rhombohedral ordered Ge0.125Si0.875 (R3) by PET-OMat-S (machine-learned potential) => volume 19 Å³ per atom
hexagonal La3In (P6_3/mmc), -2.4% biaxial strain parallel to (10-10) by GGA-PBEsol => volume 30 Å³ per atom [experiment: unstrained La3In (Pm-3m): volume = 32.88 Å³/atom (diffraction)]
trigonal ordered Mg0.5Zn0.5Se (P3m1) by GGA-PBEsol => density 4.236 g/cm³, mean distance to the nearest neighbour 2.481 Å, lattice constant a 4.084 Å, lattice constant c 20.16 Å, mean distance from the Se site to its 4 nearest neighbours 2.508 Å
orthorhombic GeS (Pnma) by LDA => volume 19 Å³ per atom [experiment: volume = 20.54 Å³/atom (diffraction)]